Calculated properties

Formula & Symmetry & Case & Theory & Remark & Result & measured \\
\hline
O8Si3Sn & #5 & (001)-plane biaxial strain: -2% & PBE & - & lattice constant a 7.187 Å; lattice constant b 7.157 Å; lattice constant c 7.362 Å; density 2.903 g/cm³; mean distance to the nearest neighbour 1.658 Å; shortest distance from Si to its first shell of neighbours 1.623 Å & - \\
Sr2PdO3 & Immm & +0.75% biaxial strain in the (100) plane & PBE & - & energy relative to the unstrained cell 1.364 meV/atom; mean in-plane stress, positive in tension 2.019 GPa & - \\
CdAl2Se4 (cadmium aluminum selenide) & #227 & - & SCAN & - & volume 22.8 Å³/atom & CdAl2Se4 (I-4): volume = 25.20 Å³/atom (diffraction) \\
CrWN2 & P3m1 & P3m1 order with 6% unlike pairs & MACE-MPA-0 (machine-learned potential) & - & energy relative to the P63/mmc order 30.21 meV/atom & - \\
WAs2 & C2/m & - & r2SCAN+rVV10 & doubtful: it includes the strain energy of another functional's geometry & formation energy -0.09 eV/atom & - \\
N5NbTi3Zr & #107 & +2.4% (001) biaxial strain, out-of-plane dimension fixed & PBEsol & - & density of states within about 0.2 eV of the Fermi level 0.424 states/eV per atom; energy relative to the unstrained cell 25.02 meV/atom; mean in-plane stress, positive in tension 15.62 GPa & - \\
spinel mercury chromium sulfide & - & uniaxial [001] strain of -3%, laterally clamped & PBEsol & - & magnetic moment 0.85 μB/atom & unstrained HgCr2S4 (spinel, Fd-3m): saturation moment per atom = 0.757 μB (4 K) \\
CMoNRu & #187 & - & PBEsol & - & density of states within about 0.2 eV of the Fermi level 0.683 states/eV per atom & - \\
Al2SnZr & #25 & - & PET-OMat-S (machine-learned potential) & - & lowest optical phonon at the zone centre (negative if imaginary) 72.25 cm⁻¹ & - \\
GaN4Sc2Y & #166 & - & TPSS & - & volume 11.8 Å³/atom & - \\
As2Br2NbSb & #187 & - & PBE+D3(BJ) & - & volume 26.1 Å³/atom & - \\
O4SiSn & #216 & - & GW (G0W0@PBE) & - & calculated smallest direct gap 5.772 eV & - \\
A15 Nb3Si & Pm-3n & - & PBEsol & - & density 7.869 g/cm³; mean distance to the nearest neighbour 2.604 Å; lattice constant a 5.059 Å; mean distance from the Si site to its 12 nearest neighbours 2.828 Å & a = 5.12 Å (A15, metastable, made by explosive compression); Nb3Si (Ni3P type): density = 7.3 g/cm³ \\
hcp Hf & P63/mmc & - & PBE & - & volume 22.5 Å³/atom & volume = 22.35 Å³/atom (diffraction) \\
AlCu2GaO4 & #12 & (001)-plane biaxial strain: -1.5% & PBE & - & energy relative to the unstrained cell 6.503 meV/atom & - \\
K2NbO6Ta & #38 & - & PET-MAD-S 1.6 (machine-learned potential) & - & volume 12.9 Å³/atom & - \\
GeSi9 & #44 & - & PBEsol & doubtful & electron effective mass 0.26 m_e & - \\
CoPtSi & #216 & - & MACE-MPA-0 (machine-learned potential) & - & volume 14.8 Å³/atom & - \\
Se (selenium) & #51 & (010)-plane biaxial strain: -0.75% & PET-OMat-S (machine-learned potential) & doubtful: it relaxed to a cell whose proportions differ from the given one's by over 8% & energy relative to the unstrained cell 0.266 meV/atom; mean in-plane stress, positive in tension -0.217 GPa & - \\
CdZn3S4 & Amm2 & - & SevenNet-0 (machine-learned potential) & - & volume 22.7 Å³/atom & - \\
AgF3Rb & #140 & - & r²SCAN & doubtful: it includes the strain energy of another functional's geometry & formation energy -2.09 eV/atom & - \\
Sb2SnTe4 & - & sheet, biaxial in-plane strain ε = +1.5% & PBE & - & hole mass (harmonic mean over directions) 0.435 m_e & - \\
Cd2CeIn3Rh & #115 & - & PBE & - & magnetic moment 0.11 μB/atom & - \\
NbSe8TaW2 & #25 & (010)-plane biaxial strain: -1.2% & LDA & - & density of states within about 0.4 eV of the Fermi level 0.362 states/eV per atom & - \\
O9PbSr2Ti3 & #123 & (001)-plane biaxial strain: +1% & r²SCAN & doubtful: the result may have an error that comes from the set-up or the analysis & electron effective mass 0.66 m_e & - \\
Sc2GaAlO6 & Cm & - & PBEsol & - & electron effective mass 0.48 m_e & - \\
Mn2NiS2Se & #156 & - & PET-OMat-S (machine-learned potential) & - & shear modulus (Hill average) 38.99 GPa; Young's modulus (Hill average) 95.69 GPa; elastic constant C11 107.6 GPa; elastic constant C12 19.41 GPa; elastic constant C13 39.87 GPa; elastic constant C33 116.5 GPa & - \\
rock-salt TiN & Fm-3m & - & LDA & - & bulk modulus 326 GPa & bulk modulus = 277 GPa \\
C40 chromium disilicide & - & under 4.5 GPa & TPSS & - & calculated smallest direct gap 0.662 eV & CrSi2 (P6222) at ambient pressure: smallest direct gap = 0.67 eV (optical absorption) \\
Ge3Pt8Si & #187 & - & SevenNet-l3i5 (machine-learned potential) & doubtful: it relaxed to a cell whose proportions differ from the given one's by over 8% & elastic constant C11 206.9 GPa; elastic constant C12 247.8 GPa; elastic constant C13 148.8 GPa; elastic constant C33 157.2 GPa; elastic constant C44 17.38 GPa & - \\
C3Nb3SiV & #156 & -3% uniaxial deformation along [1-100] & PBE & - & density of states within about 0.4 eV of the Fermi level 0.505 states/eV per atom; energy relative to the unstrained cell 10.32 meV/atom; uniaxial stress, positive in tension -9.113 GPa & - \\
GeNi4Si3 & #146 & - & PBEsol & - & density 7.045 g/cm³; mean distance to the nearest neighbour 2.360 Å; lattice constant a 6.363 Å; lattice constant c 7.899 Å; mean distance from the Ni site to its 13 nearest neighbours 2.588 Å & - \\